DFT results

r²SCAN predicts that Rb₂H₂S (C2/c) has an effective mass of electrons of 0.63 m0.

GGA-PBEsol gives Mg₃Sc₄Rh (P4/mmm) a near-Fermi-level density of states (DOS, window half-width ≈ 0.2 eV) of 0.991 states/eV per atom, a Voigt–Reuss–Hill shear modulus of 22.00 GPa, a VRH Young's modulus of 58.46 GPa, an elastic tensor component C11 of 86.87 GPa, an elastic tensor component C12 of 53.24 GPa and an elastic tensor component C13 of 54.27 GPa.

HSE gives ordered Cd₀.₆Hg₀.₄S (R3m) (-3% uniaxial strain along [0001]) (remark: without LO-TO splitting) a highest Γ-point phonon frequency of 299 cm⁻¹.

r²SCAN predicts that Na₄BaBi₂ (R3̄m) has an effective mass of electrons of 0.07 m0.

r²SCAN predicts that WRuAg2 (Cmcm) has a frequency of the lowest Γ-point optical mode (negative values denote imaginary frequencies) of -58.83 cm⁻¹.

In experiments on unstrained Cu2SnS3 (Cc), the volume is 20.11 Å³/atom (diffraction). r²SCAN predicts that Cu₂SnS₃ (Cc) (-1% uniaxial strain along [001]) has a volume of 19.9 Å3/atom.

PET-MAD-S 1.6 (machine-learned potential) gives Si₄GeC₃ (P4̄3m) (-1.6% biaxial strain in the (001) plane) (remark: without LO-TO splitting) a highest Γ-point phonon frequency of 722 cm⁻¹.

GGA-PBEsol predicts that TlCdInI₃Br₃ (P1) has a formation energy of -0.84 eV per atom.